Simulation summary

compound  symmetry  system  functional  remark  computed band gap [eV]  lab value
Hf2TiCN2  Imm2  -  hybrid DFT (HSE06)  -  0.00  -
Cd1 Te1  R3m  -  hybrid DFT (HSE06)  -  1.53  Cd1 Te1 (phase not stated): band gap = 1.5 eV (bulk crystal)
TaNb2Mo3Al2  C2  -  DFT-PBEsol  -  0.00  -
As1 S1 Sc2  P6<sub>3</sub>/mmc  -  DFT (r2SCAN)  -  0.00  -
ordered Sn<sub>0.25</sub>Si<sub>0.75</sub>  P-4m2  uniaxially strained by +3% along [100], zero transverse strain  SCAN  -  0.38  -
Au1 Cs3 K2 Sb2  R-3m  under biaxial strain of +2.4% in the (0001) plane, other dimensions fixed  DFT (r2SCAN)  -  1.35  -
Ba1 Ir1 O6 Pd1  P312  biaxially strained by -2.4% in the (0001) plane  DFT (LDA)  -  0.00  -
ordered CdSe<sub>0.125</sub>Te<sub>0.875</sub>  P-42m  -  GW (G0W0@r²SCAN)  -  1.60  -
Cs1 O4 Rb2 Re1  I-4  biaxially strained by +2.4% in the (001) plane  hybrid DFT (HSE06)  -  3.31  -
Ga1 Mn2 Y2  Cmmm  -  HSEsol  -  0.00  -
Ir1 Pd7  Fm-3m  -  DFT (LDA)  -  0.00  -
Al1 H1 S1 Si2  P3m1  keeping the GaSi<sub>2</sub>HS lattice  DFT (LDA)  -  1.04  -
Cu1 Ge2 La1 Ni1  I-4m2  -  hybrid DFT (HSE06)  -  0.00  -
In2 Se4 Zn1  P-42m  biaxially strained by +2% in the (001) plane  HISS  -  2.17  unstrained In2 Se4 Zn1 (I-4): band gap = 1.82 eV
Mo2 S8 Zr1  C2/m  -  r²SCAN+D3(BJ)  -  0.00  -
double perovskite K<sub>2</sub>LiAlH<sub>6</sub>  -  under biaxial strain of +1.6% in the (001) plane, other dimensions fixed  hybrid DFT (HSE06)  -  3.41  -
CsCl-type MgAg  -  -  DFT (LDA)  -  0.00  band gap = 0 eV (metallic, no gap)
Ge1 O1  Imm2  at 2 gigapascals  optPBE-vdW  -  1.96  -
Au1 Ca1 F5  P-1  biaxially strained by -1% in the (001) plane  hybrid DFT (HSE06)  -  4.57  -
Au1 Sn1 Ti1 Zn1  Pmmm  -  PBEsol+DMFT  -  0.00  -
Al2 Ga2 P3 Sb1  Amm2  -  optB88-vdW  -  0.22  -
As2 Cd1 P2 Sr4 Zn1  Pm  -  DFT (LDA)  -  0.21  -
Au1 Bi1 Cs1 K1  Ama2  -  CAM-B3LYP  -  3.57  -
L12 PtNi<sub>3</sub>  Pm-3m  biaxially strained by +2% in the (110) plane  HSEsol  -  0.00  -
Al2 Be2 N1 P5 Si2  P1  -  hybrid DFT (HSE06)  -  1.70  -
MoSSe  Cm  +1.5% biaxial strain in the (100) plane  HSE06+D3(BJ)  -  1.14  MoSSe (P3m1): optical gap = 1.78 eV (film, 1 layer, 0 K, photoluminescence of the neutral exciton)
Pt1 Ru2  I4/mmm  -  HISS  -  0.00  -
Cd1 Cs2 La2 Te6 Zn1  Amm2  -  DD-r²SCANH  -  2.96  -
Mg2NiCu  P4/mmm  -  hybrid DFT (HSE06)  -  0.00  -
H1 In1 Sn1 Sr1  P3m1  -  PBE0+SOC  -  1.20  -
S5 Se5 Ti4 Zr1  P3m1  -  r²SCAN+rVV10  -  0.00  -
rhombohedral LaFeO<sub>3</sub>  -  at 5 gigapascals  hybrid DFT (HSE06)  doubtful  1.68  -